compound & symmetry & case & functional & remark & result & measured \\
\hline
SrClBr & P4/nmm & - & PBEsol & - & lowest zone-center optical phonon frequency (negative if imaginary) 51.72 cm^-1; direction-averaged lattice contribution to the thermal conductivity at 300 K 1.560 W m-1 K-1; 300 K lattice thermal conductivity (LTC) transverse to the c axis 1.619 W m-1 K-1; c-axis κ$_{lat}$ at 300 K 1.442 W m-1 K-1; isotopically pure lattice thermal conductivity κ$_{pure}$ at 300 K, averaged over x, y and z 1.564 W m-1 K-1 & - \\
TeO3 & R-3c & -4.5% biaxial strain in the (11-20) plane & PBEsol & - & V/N 10.8 Å3/atom & unstrained TeO3 (R-3c): volume 11.35 Å³/atom (diffraction) \\
KLaTl$_2$I$_6$ & R3 & - & HSE06 & - & calculated smallest valence-to-conduction band gap at the same k-point 3.968 eV & - \\
Hf$_3$Ga & Pm$\bar{3}$n & - & MS2 & doubtful: it includes the strain energy of another functional's geometry & heat of formation -0.22 eV atom⁻¹ & - \\